Simulation summary

- WO3 [Pm-3m], at 5 GPa: HSE06 theoretical lowest direct bandgap 2.864 eV [measured: WO3 (P21/c) at ambient pressure: smallest direct gap 3.5 eV (direct optical gap, photoelectrochemical)]
- Hg₂PdK₂Cl₈ [#12], -1.5% biaxial strain in the (100) plane: LDA (remark: doubtful: it relaxed to a cell whose proportions differ from the given one's by over 8%) theoretical lowest direct bandgap 1.352 eV
- VTaO₅ [#2]: HSE06 theoretical lowest direct bandgap 3.225 eV
- SeO2 [Pmc21], -0.75% biaxial strain in the (100) plane: PBE0 theoretical lowest direct bandgap 6.208 eV, optical transition energy (median) 9.477 eV
- Zn₂Ge₃O₈ [#12]: OFR2 theoretical lowest direct bandgap 2.180 eV
- Cd5S3Te2 [Imm2]: PBEsol theoretical lowest direct bandgap 0.207 eV
- Na5HF4 [C2/m], -0.5% biaxial strain in the (010) plane: r2SCAN theoretical lowest direct bandgap 6.128 eV
- IrCoV₂Si₂ [#115]: HLE16 (remark: doubtful: the gap is so narrow that the bands may be crossed or inverted) theoretical lowest direct bandgap 0.187 eV
- CS₁₄ [#166], at 6 GPa: HSE06+D3(BJ) theoretical lowest direct bandgap 3.061 eV
- PbCaBa [#129]: GW (G₀W₀@r²SCAN) theoretical lowest direct bandgap 0.915 eV
- Ga₆AsP₅ [#21]: evGW@r²SCAN theoretical lowest direct bandgap 2.221 eV
- ZrSeTe [#156]: HSE06+D3(BJ) (remark: doubtful) theoretical lowest direct bandgap 1.012 eV
- InVO4 [I41/a], +1.5% shear strain between [100] and [001]: GLLB-SC theoretical lowest direct bandgap 3.458 eV
- CH₇N₇O₄ [#7], at 1.5 GPa: r²SCAN+D3(BJ) theoretical lowest direct bandgap 2.402 eV
- SbIn₃O₆ [#11]: mBJ theoretical lowest direct bandgap 1.969 eV
- MgGa₂Se₄ (magnesium gallium selenide) [#111]: PBEsol theoretical lowest direct bandgap 1.248 eV [measured: MgGa2Se4 (defect chalcopyrite-like, tetragonal, I-4): band gap 2.96 eV (powder, 300 K, UV-Vis-NIR diffuse reflectance)]